Formula & Space group & System & Theory & Remark & Atomic volume [Å3/atom] & expt. \\
\hline
HfN$_6$Nb$_4$Ta & Pm, #6 & ε_[010] = -2.4%, uniaxial & GGA-PBEsol & doubtful: it relaxed to a cell whose proportions differ from the given one's by over 8% & 10.4 & - \\
AgRu & Cmmm, #65 & - & GGA-PBEsol & - & 15.1 & - \\
Fe$_2$Ni$_3$Pt$_3$ & P4mm, #99 & ε_[001] = +1%, uniaxial & GGA-PBEsol & - & 12.6 & - \\
MgTl$_3$ & P6$_3$/mmc, #194 & - & GGA-PBEsol & - & 26.2 & - \\
Ba$_2$S$_6$TiZr & P$\bar{3}$m1, #164 & - & PET-OMAD-S (machine-learned potential) & - & 23.3 & - \\
Ag$_3$Na$_3$P$_2$ & Pmmm, #47 & - & MACE-MPA-0 (machine-learned potential) & - & 26.0 & - \\
O$_2$RuS$_2$Sr$_2$ & Imm2, #44 & ε_[001] = +1%, uniaxial & GGA-PBE & - & 18.6 & - \\
MgO$_2$Zn & R$\bar{3}$m, #166 & ε_[0001] = -1%, uniaxial & GGA-PBEsol & - & 9.5 & - \\
C$_4$Ta$_3$W & C2/m, #12 & C2/m ordering, 46% unlike pairs & PET-MAD-S 1.6 (machine-learned potential) & - & 10.9 & - \\
BiTiO3 & Pm-3m & - & PET-MAD-S 1.6 (machine-learned potential) & - & 12.1 & - \\
CoP$_3$ & Im$\bar{3}$, #204 & ε$_{biax}$ = -0.75% in the (111) plane & GGA-PBE & - & 14.2 & unstrained CoP3 (Im-3): volume = 14.33 Å³/atom (diffraction) \\
Cs$_2$Se$_3$Sn & C2/m, #12 & - & MS2 & - & 41.4 & volume = 41.20 Å³/atom (diffraction) \\
HgI$_4$Na$_2$ & I$\bar{4}$, #82 & - & r2SCAN meta-GGA & - & 43.9 & - \\
rock-salt CTi & Fm$\bar{3}$m, #225 & - & GGA-PBE & - & 10.2 & volume = 10.13 Å³/atom (diffraction) \\
Ti2TaWAl8 & Imm2 & -0.75% uniaxial strain along [100] & PET-OMat-S (machine-learned potential) & - & 15.7 & - \\
Br$_6$Cs$_3$Lu & Fm$\bar{3}$m, #225 & 0.5 GPa & PET-OMAD-S (machine-learned potential) & - & 41.9 & - \\